Formula & Space group & Functional & E_f [eV/atom] & experimental value \\
\hline
CsGdTe4 & P4/nbm & r2SCAN+rVV10 & -1.1 & - \\
orthorhombic NdNiSi₂ & Cmcm & DFT-r2SCAN & -0.9 & - \\
BaBr2·2H2O & P4/nmm & DFT-r2SCAN & -1.5 & BaBr2(H2O)2 (C2/c): formation enthalpy = -1365.2 kJ/mol, or -1.5721 eV/atom (298 K) \\
orthorhombic ThRu₂B₂ & Fddd & DFT-r2SCAN & -0.6 & - \\
orthorhombic LaPtZn & Pnma & DFT-r2SCAN & -1.0 & - \\
hexagonal InAlS₃ & P6₃mc & DFT-HSE06 & -0.9 & - \\
tetragonal KAg₂TaS₄ & I4̄2m & r2SCAN+rVV10 & -0.8 & - \\
MoSi2-type Hf₂Cu & - & r2SCAN+rVV10 & -0.2 & - \\
triclinic Mg₃PdGe₄O₁₂ & P1 & DFT-r2SCAN & -2.0 & - \\
rhombohedral Tl₂CuRhCl₆ & R3 & r2SCAN+rVV10 & -1.0 & - \\
Ce3InN & Pm-3m & DFT-PBE & -0.8 & - \\
orthorhombic CsPbCl₃ & Pnma & r2SCAN+rVV10 & -1.8 & - \\
trigonal InHf₃S₆ & P3̄1m & DFT-r2SCAN & -1.6 & - \\
rhombohedral Y₃Pd₄ & R3̄ & DFT-r2SCAN & -0.9 & formation enthalpy = -650 kJ/mol, or -0.962 eV per atom (give or take 0.038, by direct-synthesis calorimetry) \\
rhombohedral Sr₂AgO₂At & R3̄m & DFT-r2SCAN & -2.0 & - \\
CaPoO3 & Pnma & DFT-r2SCAN & -2.0 & - \\